Computed values

| compound | space group | case | theory | result | observed |
|---|---|---|---|---|---|
| ZrHg<sub>2</sub>Sb | I-4m2 | (001) in-plane biaxial strain of -1.6% | hybrid DFT (HSE06) | near-Fermi-level density of states (DOS, window half-width ≈ 0.2 eV) 0.350 states/eV per atom; average Fermi velocity 6.127 10⁵ m/s; E<sub>strain</sub> 6.532 meV/atom; ⟨σ<sub>∥</sub>⟩ (tension positive) -2.741 GPa | - |
| Y2Ga4ScAlN8 | Amm2 | -1% uniaxial strain along [001] | DFT (PBEsol) | absorption edge at α = 10 μm⁻¹ 3.158 eV; R at 589 nm 24.18 %; refractive index at a wavelength of 589 nm 2.933; imaginary refractive index (589 nm) 0.070; refractive index at a wavelength of 193 nm 2.050; imaginary refractive index (193 nm) 1.979 | - |
| La<sub>2</sub>MnCo<sub>3</sub>As<sub>4</sub> | P-4m2 | - | SevenNet-0 (machine-learned potential) | B<sub>0</sub> 103 GPa | - |
| Nb5Te4 | I4/m | +1% uniaxial strain along [001] | DFT (r2SCAN) | mean transverse normal strain -0.263 % | - |
| Zn<sub>3</sub>SeTe<sub>2</sub> | C222 | (001) in-plane biaxial strain of -1.5% | DFT (PBEsol) | directionally averaged hole effective mass (harmonic mean) 0.298 m₀; E<sub>strain</sub> 3.568 meV/atom; ⟨σ<sub>∥</sub>⟩ (tension positive) -1.475 GPa | - |
| Ti<sub>2</sub>WMn<sub>3</sub> | P4/mmm | - | DFT (LDA) | near-Fermi-level density of states (DOS, window half-width ≈ 0.2 eV) 0.800 states/eV per atom; maximum atom-resolved spin moment 0.001 μB | - |
| xenon | Im-3m | pressurized to 2 GPa | SCAN0 | calculated direct gap E<sub>g</sub>,dir 8.544 eV | Xe (Fm-3m) at ambient pressure: band gap 9.3 eV (exciton series limit in absorption and reflection) |
| TaMo<sub>3</sub>O<sub>8</sub> | R-3 | - | SevenNet-0 (machine-learned potential) | lowest q = 0 optical phonon frequency ν<sub>opt</sub> (minus sign if imaginary) -284.0 cm-1 | - |
| NbW3S7Se | P3m1 | +1.5% biaxial strain in the (0001) plane | rev-vdW-DF2 | near-Fermi-level density of states (DOS, window half-width ≈ 0.4 eV) 0.214 states/eV per atom; E<sub>strain</sub> 6.275 meV/atom; ⟨σ<sub>∥</sub>⟩ (tension positive) 3.784 GPa | - |
| WCrNi | Imma | - | optPBE-vdW | near-Fermi-level density of states (DOS, window half-width ≈ 0.2 eV) 1.179 states/eV per atom | - |
| tin monoxide | Cmce | - | HSE06+D3 | unit cell dimension a 4.497 Å; lattice parameter b 5.263 Å; c 12.12 Å; theoretical density 6.239 g/cm^3; nearest-neighbor distance averaged over all atoms 2.132 Å; shortest Sn–X distance (X in the first shell) 2.132 Å | SnO (tetragonal, P4/nmm): density 6.45 g/cm³ (298 K) |
| InGa2Al3N6 | Amm2 | - | r2SCAN-L | calculated direct gap E<sub>g</sub>,dir 1.745 eV | - |